{"compound": "Ba3Sn3Bi4", "space_group": "R3m, #160", "method": "DFT-r2SCAN", "magnetic moment [μB/atom]": 0.00}
{"compound": "Mg3O2S", "space_group": "Immm, #71", "method": "r²SCAN+rVV10", "magnetic moment [μB/atom]": 0.00}
{"compound": "Mn2NF", "space_group": "P-3m1, #164", "method": "DFT-r2SCAN", "magnetic moment [μB/atom]": 0.09}
{"compound": "TiW4Si3", "space_group": "I4/mcm, #140", "method": "DFT-r2SCAN", "magnetic moment [μB/atom]": 0.00}
{"compound": "Sc2MoO5", "space_group": "C2/m", "method": "DFT-HSE06", "magnetic moment [μB/atom]": 0.00}
{"compound": "CuZn2(PO4)2", "space_group": "I4cm, #108", "method": "DFT-r2SCAN", "magnetic moment [μB/atom]": 0.00}
{"compound": "HgMnTe", "space_group": "P4/nmm, #129", "method": "r²SCAN+rVV10", "magnetic moment [μB/atom]": 0.00}
{"compound": "L10 CoNi", "method": "DFT-r2SCAN", "magnetic moment [μB/atom]": 1.29, "measured": "CoNi (alloy, Fm-3m): saturation moment per atom 1.235 μB (magnetic induction)"}
{"compound": "Nb2MoZn6", "space_group": "R-3m, #166", "method": "DFT-r2SCAN", "magnetic moment [μB/atom]": 0.00}
{"compound": "Ge2ON2", "space_group": "C2/c, #15", "method": "DFT-r2SCAN", "magnetic moment [μB/atom]": 0.00}
{"compound": "Cr2SiOSe4", "space_group": "R3m", "method": "r²SCAN+rVV10", "remark": "the magnetic order is undecided", "magnetic moment [μB/atom]": 0.75}
{"compound": "Mn3Si", "space_group": "I4mm, #107", "method": "DFT-r2SCAN", "magnetic moment [μB/atom]": 0.00}
{"compound": "Zn2Ru2O5", "space_group": "C2/m, #12", "method": "DFT-r2SCAN", "magnetic moment [μB/atom]": 0.00}
{"compound": "Zr2Nb2Al3", "space_group": "P6/mmm, #191", "method": "DFT-r2SCAN", "magnetic moment [μB/atom]": 0.00}
{"compound": "MnHf2MoN2", "space_group": "Pmma, #51", "method": "DFT-r2SCAN", "magnetic moment [μB/atom]": 0.00}
{"compound": "W2Co3Be", "space_group": "P63/mmc, #194", "method": "DFT-r2SCAN", "magnetic moment [μB/atom]": 1.00}
{"compound": "Ru2VO4F2", "space_group": "P21/c, #14", "method": "r²SCAN+U", "magnetic moment [μB/atom]": 0.00}
{"compound": "La4Rh3Se", "space_group": "R-3m, #166", "method": "DFT-r2SCAN", "magnetic moment [μB/atom]": 0.00}
{"compound": "NiAuO2(NO3)", "space_group": "P63/m", "method": "r²SCAN+rVV10", "magnetic moment [μB/atom]": 0.00}
{"compound": "orthorhombic Cu3Ge", "method": "DFT-r2SCAN", "magnetic moment [μB/atom]": 0.00}
{"compound": "ZrSi2N4", "space_group": "P6122, #178", "method": "DFT-r2SCAN", "magnetic moment [μB/atom]": 0.00}
{"compound": "Fe3Ni3C", "space_group": "Pbcm", "method": "DFT-PBEsol", "magnetic moment [μB/atom]": 0.00}
{"compound": "BaTi2Se5", "space_group": "P21/m", "method": "DFT-r2SCAN", "magnetic moment [μB/atom]": 0.00}
{"compound": "Ir2Si3", "space_group": "P21/m, #11", "method": "DFT-r2SCAN", "magnetic moment [μB/atom]": 0.00}